Simulation summary

Cu2IrOsO6 (space group R-3)
functional: GGA-PBE
calculated band gap Eg: 0.00 eV

beta-germanium nitride, (0001) surface plane, film 4.6 angstroms in thickness
functional: HSE06@PBE
electron affinity (EA): 5.46 eV

In16Se5S7 (space group Pm)
functional: SevenNet-0 (machine-learned potential)
remark: doubtful: it relaxed to a cell whose proportions differ from the given one's by over 8%
B0: 23 GPa

rutile-type chromium dioxide
functional: AM05
density of states within about 0.4 eV of the Fermi energy: 0.353 states/eV per atom
spin polarization around the Fermi energy: 93.39 %
largest single-site spin moment (m_max): 2.089 μB

CsHSO4 (space group P21/c), F substituting for O (site 3 of 4), 1 in 16
functional: GGA-PBE
substitution energy E_sub: 0.36 eV

SrCu₂O₃ (space group Cmmm, no. 65), nitrogen-on-oxygen substitution (3-fold site), 5.56% N-doped
functional: GGA-PBEsol
lattice constant a: 3.902 Å
b-axis lattice constant: 11.47 Å
cell parameter along the c axis: 3.513 Å
⟨dNN⟩ (dopant site, 3-fold coordination): 1.880 Å
volumetric strain based on volume per atom: 0.123 %

NaNbO₃ (sodium niobate) (space group R3c, no. 161), (11-20) surface plane, film 8.2 angstroms in thickness
functional: GGA-PBEsol
ionization potential: 7.16 eV

MgCdSSe (space group P3m1, no. 156), (11-20) surface plane, film 4.2 angstroms in thickness
functional: HSE06@PBE
ionization potential: 7.01 eV

LiH₄N₃C₃O₄ (space group P-1, no. 2)
functional: r2SCAN+D3(BJ)
remark: doubtful: it includes the strain energy of another functional's geometry
formation energy per atom: -0.93 eV per atom

SrAl₄ (space group I4/mmm, no. 139), neutral strontium vacancy, 45-atom supercell, Al-rich conditions
functional: PET-OMat-S (machine-learned potential)
defect formation energy: 1.36 eV

ferroelectric LiNbO3 (space group R3c)
functional: GGA-PBEsol
shear modulus (VRH average): 65.14 GPa
Young's modulus (Voigt–Reuss–Hill average): 164.1 GPa
elastic stiffness c11: 198.8 GPa
elastic stiffness c12: 60.45 GPa
elastic stiffness c13: 69.00 GPa
elastic stiffness c33: 233.6 GPa
lab value: shear modulus = 68 GPa, Young's modulus = 170 GPa, C11 = 203 GPa (trigonal, 298 K), C12 = 53 GPa (trigonal, single crystal, 298 K), C13 = 68.11 GPa (296 K, ultrasonic velocities), C33 = 244 GPa

Si₄SnGe₃ (space group P-43m, no. 215)
functional: PET-OMAD-S (machine-learned potential)
formation energy per atom: 0.07 eV per atom

Mo2WS5Se (space group P3m1), Al substituting for W, 1 in 4
functional: optB88-vdW
remark: doubtful: it includes the strain energy of another functional's geometry
substitution energy E_sub: 2.53 eV

TlGa₃Ge₄Te₄ (space group Cm, no. 8), freestanding sheet, 1-layer-thick film
functional: PBEsol+D3
remark: doubtful: it includes the strain energy of another functional's geometry
formation energy per atom: -0.09 eV per atom

HfZrCrN₃ (space group P3m1, no. 156)
functional: GGA-PBE
density of states within about 0.4 eV of the Fermi energy: 0.336 states/eV per atom
spin polarization around the Fermi energy: -11.31 %
largest single-site spin moment (m_max): 2.125 μB

NaLiH8N6C6O8 (space group P1)
functional: MACE-MPA-0 (machine-learned potential)
remark: doubtful: it includes the strain energy of another functional's geometry
formation energy per atom: -1.01 eV per atom